Calculated properties

Crystal & Space group & System & experiment & Functional & Result \\
\hline
orthorhombic CuInSSe & No. 24 & under uniaxial strain of -0.75% in the [001] direction & unstrained CuInSSe (alloy, I-42d): band gap = 1.2 eV & r2SCAN meta-GGA & computed smallest direct gap 0.189 eV \\
tetragonal PdNi$_2$In & No. 123 & - & - & MACE-MPA-0 (machine-learned potential) & volume 14 Å³ per atom \\
MgAl4As4Se & R3m & - & - & HSE06 hybrid DFT & volume 24 Å³ per atom \\
rhombohedral CoPtGe$_2$Si$_2$ & No. 166 & - & - & r2SCAN meta-GGA & density of states within about 0.2 eV of the Fermi level 0.215 states/eV per atom; Drude plasma energy (mean over directions) 4.758 eV; Drude plasma energy (in the basal plane) 5.047 eV; Drude plasma energy (along c) 4.118 eV; resistivity times mean free path, ρλ (mean over directions) 17.48 10⁻¹⁶ Ω m²; resistivity times mean free path, ρλ (in the basal plane) 15.68 10⁻¹⁶ Ω m² \\
BaSnTe2 & R-3m & on the lattice of SrSnTe2 & - & GW (G0W0@r²SCAN) & computed band gap 1.6 eV \\
tetragonal TaAuNi$_2$ & No. 139 & - & - & HSE06 hybrid DFT & formation energy -0.1 eV per atom \\
monoclinic Au$_2$SbTe & No. 8 & - & - & DFT (PBEsol) & computed band gap 0.0 eV \\
trigonal Mg$_2$TiO$_4$ & No. 164 & [1-100]–[0001] shear strain: +3% & - & rigid-ion Morse (force field) & energy relative to the unstrained cell 1.554 meV/atom; shear stress 1.422 GPa \\